Formula  Space group  System  observed  Functional  Remark  Result
LaCd2SnGe  I4mm, tetragonal  lattice parameters set to LaAg2SnGe values  -  HSE06  -  computed VBM–CBM gap 0.00 eV
GeSi7  P3m1  -1% biaxial strain in the (10-10) plane  -  Tersoff (force field)  -  atomic volume 20.1 A^3/atom
Ba2AlTaO6  Fm-3m, cubic  uniaxially strained by +1.5% along [001], zero transverse strain  -  CAM-B3LYP  -  computed minimum direct energy gap 8.262 eV
Br  I4/m, tetragonal  -  -  HSE06+BSE  -  EB of the lowest-lying direct exciton 1.680 eV
rhombohedral V2O3  -  biaxially strained by -3% in the (10-10) plane  unstrained V2O3 (monoclinic, antiferromagnetic insulator, C2/c): band gap 0.75 eV (single crystal, optical conductivity)  PBEsol  -  computed VBM–CBM gap 0.00 eV
YTlSnI6  P312, trigonal  -  -  r2SCAN+SOC  -  atomic volume 45.9 A^3/atom
In4Bi3N  P-43m, cubic  -  -  PBEsol  doubtful: the cell and its end members may not have kept one structure  E_mix (ref. InN and InBi, both F-43m) 191.2 meV/atom
Ta3NbRh4In2  Amm2, orthorhombic  -  -  optPBE-vdW  -  electronic density of states near the Fermi level (within about 0.4 eV) 0.729 states/eV per atom; E_mix (ref. Ta2Rh2In and Nb2Rh2In, both I4/mmm) 0.779 meV/atom
CaHgZn2Te4  I-4, tetragonal  -  -  rev-vdW-DF2  -  E_f -0.53 eV atom⁻¹
MgHg5Se4Te2  P3m1, trigonal  biaxially strained by +2% in the (0001) plane  -  PBEsol  -  E_strain 5.794 meV/atom; ⟨σ∥⟩ (tension positive) 1.509 GPa
HfTi3Se8  P1, triclinic  -  -  PBEsol  -  compression modulus 64 GPa
MgAuZn2Se4  I-42m, tetragonal  -  -  r2SCAN  -  electronic density of states near the Fermi level (within about 0.2 eV) 0.600 states/eV per atom